Calculated properties

## magnesium tetraphosphide (P2<sub>1</sub>/c)
PBEsol, with HSE06's band energies results
momentum relaxation time of holes: 44 fs
hole mobility from full matrix elements, along the best axis: 250 cm²/(V s)
size of the Seebeck coefficient with 10¹⁸ holes per cm³, by that model: 370 μV/K
holes' density-of-states mass on HSE06's bands: 0.52 mₑ
weighted electron mobility, the mobility times the density-of-states mass to the power 3/2: 94 cm²/(V s)
weighted hole mobility, the mobility times the density-of-states mass to the power 3/2: 60 cm²/(V s)

## thortveitite-type indium pyrosilicate
r²SCAN results
density: 5.01 g/cm³
energy above competing phases: -22 meV/atom
cohesive energy: 5.58 eV/atom
observed: density = 5.112 g/cm³

## Fe3Ir (P4/mmm)
OFR2 results
formation energy: -0.04 eV/atom

## (010) Mn<sub>2</sub>Co surface (Cmcm)
r²SCAN results
surface energy: 2.26 J/m2

## MgZn<sub>2</sub>Se<sub>3</sub> (Cc), temperature: 300
Boltzmann equation in PET-MAD, on a structure that the potential relaxed and DFT didn't results
share of the heat-carrying phonons' scattering that is by four-phonon collisions at 300 K by the Boltzmann equation in a learned potential: 14.0 %
free path beyond which half of the heat is carried at 300 K by the Boltzmann equation in a learned potential: 171.7 nm
lattice thermal conductivity along a at 300 K by the Boltzmann equation in a learned potential: 13.16 W/(m K)
lattice thermal conductivity along b at 300 K by the Boltzmann equation in a learned potential: 11.18 W/(m K)
lattice thermal conductivity along c at 300 K by the Boltzmann equation in a learned potential: 13.80 W/(m K)
observed: MgZn2Se3 (alloy, P63mc): thermal conductivity = 2.287 W/(m K) (295 K, photopyroelectric calorimetry)

## Zr<sub>5</sub>Sn<sub>3</sub>B (P6<sub>3</sub>/mcm)
r²SCAN results
volume: 20.5 Å³/atom

## Mg<sub>3</sub>Se<sub>2</sub>S (P-3m1)
G₀W₀@r2SCAN (with r2SCAN's spin-orbit coupling added) results
calculated least direct gap by G0W0 with spin-orbit coupling: 4.40 eV
calculated excess of the least direct gap over the band gap by G0W0 with spin-orbit coupling: 0.77 eV

## CrTiSbO<sub>6</sub> (P4<sub>2</sub>nm)
r2SCAN+U, with HSE06's ε∞ results
largest coupling of a longitudinal thickness vibration: 0.5 %
largest longitudinal piezoelectric voltage coefficient: 11.6 mV m/N
largest harvesting figure e31,f²/ε: 2.2 GPa
largest coupling of a shear thickness vibration: 1.2 %